First-principles data

Task: estimate the PET-OMat-S (machine-learned potential) result for a neutral O vacancy (V_O) in rock salt strontium monoxide (Fm-3m, #225) (32-atom host supercell, Sr-rich regime).
Answer: formation enthalpy 0.94 eV

Q: What does PBE0@PBE give for the (0001) surface plane of GaInO3 (R-3, #148) (t_film = 19.1 Å)?
A: The electron affinity χ is 4.11 eV.

Task: estimate the PBE+D3(BJ) result for a Sb substitutional on S (Sb_S) in MoSSe3Ta (P3m1, #156) (1 out of 4).
Answer: cell parameter a 3.308 Å, cell length c 12.80 Å, mean distance between the dopant and its 3 nearest neighbours 2.855 Å and volumetric strain based on volume per atom 1.579 %

Task: estimate the GGA-PBEsol result for the (101) surface of SrFe2As2 (I4/mmm) (11.1 Å film) (remark: doubtful).
Answer: avg. NN distance r_NN 2.446 Å, film thickness (nucleus to nucleus) 10.12 Å and smallest interatomic separation 2.224 Å

Q: What does MACE-MPA-0 (machine-learned potential) give for the (101) surface plane of Pb2Pd (I4/mcm, #140) (t_film = 4.5 Å)?
A: The E_surf is 0.49 J m-2.

Task: estimate the HSE result for a sheet of tetradymite-type Sb2SeTe2 (R-3m) (2 layers).
Answer: calculated bandgap 0.61 eV
Experiment gives bulk Sb2SeTe2 (R-3m) a band gap of 0.34 eV (296 K, optical transmission).

Q: What does PBE+D3(BJ) give for a 2D slab of Al2In2Se3Te3 (Pm, #6) (1L nanosheet)?
A: The formation energy per atom is -0.38 eV atom⁻¹.

Task: estimate the revPBE result for a neutral B vacancy (V_B) in molybdenum tetraboride (Immm, #71) (40-atom simulation cell).
Answer: N(E) within ~0.4 eV of E_F 0.187 states/eV per atom

Task: estimate the Tersoff (force field) result for Si3Ge5 (P-43m).
Answer: volume 21.6 Å^3/atom

Task: estimate the GGA-PBE result for strontium thioindate (Cccm, #66).
Answer: volume 26.9 Å^3/atom
When SrIn2S4 (Fddd) is measured, the volume is 25.66 Å³/atom (diffraction).

Q: What does PET-OMat-S (machine-learned potential) give for a Zn substitutional on Al (Zn_Al) in AlMgO4Sc (R3m, #160) (1 out of 4)?
A: The energy of substitution is 5.38 eV.

Task: estimate the GGA-PBE result for the (100) surface plane of hafnium titanate (C2, #5) (t_film = 4.9 Å).
Answer: E_vac − E_VBM 8.06 eV